First-principles data

wurtzite InBi | MACE-MPA-0 (machine-learned potential) | single-crystal elastic constant C44: 11.53 GPa | νH: 0.336 | polycrystalline longitudinal sound velocity: 2.689 km/s | polycrystalline transverse sound velocity: 1.337 km/s | Debye temperature (elastic): 131.4 K [lab value: InBi (B10 tetragonal, P4/nmm): Debye temperature 140 K (calorimetric, low-temperature limit)]
Lu2Si2O7 in Fd-3m, #227 | PBEsol | single-crystal elastic constant C44: 138.6 GPa | νH: 0.251 | polycrystalline longitudinal sound velocity: 7.422 km/s | polycrystalline transverse sound velocity: 4.282 km/s | Debye temperature (elastic): 661.3 K
ordered Cd0.5Hg0.5I2 in P-4m2, #115 | PET-OMat-S+D3(BJ) (machine-learned potential) | single-crystal elastic constant C44: 7.42 GPa
Bi2S3 in R-3m, on the lattice of Bi2Se3 | PET-OMat-S+D3(BJ) (machine-learned potential) | single-crystal elastic constant C44: 5.61 GPa | νH: 0.163
B1 NbC | PBEsol | single-crystal elastic constant C44: 181.8 GPa | νH: 0.219 | polycrystalline longitudinal sound velocity: 8.835 km/s | polycrystalline transverse sound velocity: 5.299 km/s | Debye temperature (elastic): 784.9 K [lab value: C44 150 GPa (rock salt, single crystal), Poisson's ratio 0.229, Debye temperature 790 K (calorimetric, T³ term of the low-temperature heat capacity)]
TiCu in R-3m | EAM (force field) (remark: doubtful: it relaxed to a cell whose proportions differ from the given one's by over 8%) | single-crystal elastic constant C44: 32.59 GPa | νH: 0.355 | polycrystalline longitudinal sound velocity: 4.579 km/s | polycrystalline transverse sound velocity: 2.171 km/s | Debye temperature (elastic): 294.7 K [lab value: Cu0.5Ti0.5 (alloy, amorphous): Debye temperature 326 K (calorimetric, melt-spun ribbon, from low-temperature T^3 term, pulse calorimetry); TiCu (amorphous): Poisson's ratio 0.36 (293 K)]
La2Ag4MgCd in P4/mmm | PET-MAD-S 1.6 (machine-learned potential) | single-crystal elastic constant C44: 2.23 GPa | νH: 0.469 | polycrystalline longitudinal sound velocity: 2.910 km/s | polycrystalline transverse sound velocity: 0.702 km/s | Debye temperature (elastic): 83.56 K
TaMoN2 in P-6m2, #187 | PET-OMAD-S (machine-learned potential) | single-crystal elastic constant C44: 160.3 GPa | νH: 0.277 | polycrystalline longitudinal sound velocity: 6.756 km/s | polycrystalline transverse sound velocity: 3.754 km/s | Debye temperature (elastic): 572.7 K
Fe3Pd in P-6m2, #187 | PET-OMat-S (machine-learned potential) | single-crystal elastic constant C44: 91.73 GPa | νH: 0.215 | polycrystalline longitudinal sound velocity: 5.592 km/s | polycrystalline transverse sound velocity: 3.370 km/s | Debye temperature (elastic): 490.3 K
Nb5P6 in P63/mcm, #193 | PET-OMat-S (machine-learned potential) | single-crystal elastic constant C44: 77.02 GPa
ordered Na0.5Li0.5Cl in P4/mmm, #123 | PET-OMat-S (machine-learned potential) | single-crystal elastic constant C44: 16.58 GPa | νH: 0.246 | polycrystalline longitudinal sound velocity: 4.921 km/s | polycrystalline transverse sound velocity: 2.855 km/s | Debye temperature (elastic): 345.2 K
Al3PAs2 in I-4m2, #119 | PET-OMat-S (machine-learned potential) | single-crystal elastic constant C44: 53.11 GPa | νH: 0.258 | Vickers hardness HV from an empirical formula: 6.257 GPa | polycrystalline longitudinal sound velocity: 6.297 km/s | polycrystalline transverse sound velocity: 3.596 km/s | Debye temperature (elastic): 420.7 K
K2CdZnBi2 in P-6m2, #187 | PET-MAD-S 1.6 (machine-learned potential) | single-crystal elastic constant C44: 11.66 GPa | νH: 0.211 | polycrystalline longitudinal sound velocity: 2.823 km/s | polycrystalline transverse sound velocity: 1.710 km/s | Debye temperature (elastic): 172.5 K
VCu2Ge in P4/mmm, #123 | SevenNet-l3i5 (machine-learned potential) | single-crystal elastic constant C44: 59.17 GPa | νH: 0.385
IrNiSi4 in P4/mmm, #123 | PET-OMat-S (machine-learned potential) | single-crystal elastic constant C44: 50.45 GPa | νH: 0.382 | polycrystalline longitudinal sound velocity: 5.569 km/s | polycrystalline transverse sound velocity: 2.436 km/s | Debye temperature (elastic): 336.3 K
ordered W0.5Mo0.5B2 in R-3m, #166 | PET-OMAD-S (machine-learned potential) | single-crystal elastic constant C44: 217.0 GPa